At the HSE level, Ga4PAs3 (Pm, #6) (on the lattice of Al4PAs3) shows a theoretical smallest direct gap of 1.530 eV. Experimentally, Ga4PAs3 (alloy, F-43m) has a band gap of 1.72 eV (film, photoluminescence). At the HSE12s level, wurtzite beryllium sulphide (at 4 GPa) shows a theoretical smallest direct gap of 6.296 eV. At the r²SCAN level, CsRbCa2As2 (P4mm, #99) shows a theoretical smallest direct gap of 2.023 eV. According to B3LYP, MgZnO2 (P-4m2, #115) (+1% biaxial strain in the (001) plane) has a theoretical smallest direct gap of 3.880 eV. When MgZnO2 (alloy, P63mc) is measured, the band gap is 4.5 eV (film). According to HSE06+D3(BJ), PtS2 (platinum(IV) sulfide) (R-3m, #166) has a theoretical smallest direct gap of 1.681 eV. At the vdW-DF3-opt1 level, Ga2AlAs3 (I-4m2, #119) (at 1 GPa) shows a theoretical smallest direct gap of 0.799 eV. According to GW (G₀W₀@PBE), Li3Sb (lithium antimonide) (Fm-3m, #225) (+1% biaxial strain in the (001) plane) has a theoretical smallest direct gap of 3.154 eV. In experiments on Li3Sb (Fm-3m), the smallest direct gap is 3.1 eV (film, optical). At the AM05 level, B-vanadia (+3% biaxial strain in the (010) plane) shows a theoretical smallest direct gap of 1.515 eV. In experiments on unstrained V2O5 (Pmmn), the smallest direct gap is 2.3 eV (powder, diffuse reflectance).